With HSE06, we obtain for TaRh (P4/mmm) (remark: doubtful: it includes the strain energy of another functional's geometry) a formation energy per atom of -0.62 eV atom⁻¹.
Calculations on tetragonal scheelite BiVO4 (No. 88) (-2% uniaxial deformation along [001]) with HSE06 yield a calculated band gap E_g of 3.35 eV.
Calculations on Ta2W3Co4 (No. 164) with HSE06 yield a formation energy per atom of -0.07 eV atom⁻¹.
With r2SCAN, we obtain for Sc4CoPt3 (No. 25) (remark: doubtful) a largest local magnetic moment (spin contribution) of 0.998 μB.
With MS-PBEl, we obtain for YScAu2Sn2 (No. 156) a cell volume per atom of 22.3 Å3/atom.
Calculations on ZnTi2Te4 (No. 12) with HSE06 yield a calculated band gap E_g of 0.00 eV.
Calculations on N (R-3c) (at 2 GPa) with HSE06+D3 yield a calculated band gap E_g of 8.96 eV. Experiment gives N2 (Pa-3) an optical gap of 8.5 eV (film, 6 K, VUV absorption).
With r2SCAN, we obtain for SrCa4MgSe6 (No. 12) an energy at which optical absorption first reaches 10 per micrometre of 3.621 eV, a R(589 nm) of 17.76 %, a n at 589 nm of 2.457, a k (589 nm) of 0.000, a n at 193 nm of 2.247 and a k (193 nm) of 1.777.
Calculations on NaAlTe2 (No. 122) with PBEsol yield a formation energy per atom of -0.62 eV atom⁻¹.
Calculations on BaZn2O3 (Immm) with TASK yield a hole eff. mass (directional harmonic avg.) of 0.974 m_0.
With HSEsol, we obtain for SiGeO4 (I-4) (+5.4% shear strain between [100] and [001]) an electron band mass of 0.53 m_0.
Calculations on rutile CrO2 (No. 136) with HSE06 (remark: not the ground state) yield a net spin moment of 0.00 Bohr magnetons per atom. In the lab, it shows a saturation moment per atom of 0.667 μB (0 K).
Calculations on ZrTe (P-6m2) (+1.2% uniaxial strain along [11-20]) with PET-OMAD-S (machine-learned potential) yield a cell volume per atom of 23.5 Å3/atom. Experimentally, unstrained ZrTe (P-6m2) has a volume of 23.68 Å³/atom (diffraction).
Calculations on Fe5Ir (No. 38) with HSEsol yield a calculated band gap E_g of 0.00 eV.
With PET-OMat-S (machine-learned potential), we obtain for ZrRu6Si5 (Cmmm) a cell volume per atom of 13.4 Å3/atom.
Calculations on Zn6SSe4Te (No. 156) with LDA yield an electron band mass of 0.10 m_0.
Calculations on 1T-ZrTe2 (No. 164) (-1.6% uniaxial deformation along [1-100]) with LDA yield a calculated band gap E_g of 0.00 eV.
Calculations on Li2O (No. 225) with LDA yield a calculated band gap E_g of 4.98 eV. Experimentally, it has a band gap of 8.0 eV.
Calculations on PdPtS4 (Pca21) with r2SCAN yield a ρ of 6.955 g/cm^3, a mean distance to the closest neighbouring atom of 2.267 Å, an a of 5.921 Å, a lattice constant b of 11.64 Å, a lattice parameter c of 5.955 Å and a mean bond length between the S site and its 4 nearest neighbours of 2.463 Å.
Calculations on Al4AsSb3 (Pmm2) with HSE06 yield a configurational energy (I-42m ordering taken as zero) of 3.857 meV per atom.
Calculations on rock-salt ScP (No. 225) with GAM yield a cell volume per atom of 18.5 Å3/atom. In experiments on ScP (Fm-3m), the volume is 18.74 Å³/atom (diffraction).
With HSEsol, we obtain for Cr3Co (Pm-3n) (+0.8% uniaxial strain along [001]) a density of states within about 0.2 eV of the Fermi energy of 0.389 states/eV per atom, a near-E_F spin polarization of 42.66 % and a largest local magnetic moment (spin contribution) of 1.907 μB.
With r2SCAN, we obtain for Nb4MoSi3C8 (No. 156) a cell volume per atom of 12.6 Å3/atom.
With MACE-MPA-0 (machine-learned potential), we obtain for CoPdNi3 (No. 44) (+2.4% axial strain along [001] at fixed cross-section) an energy relative to the unstrained structure of 6.015 meV per atom and a uniaxial stress σ (positive in tension) of 6.420 GPa.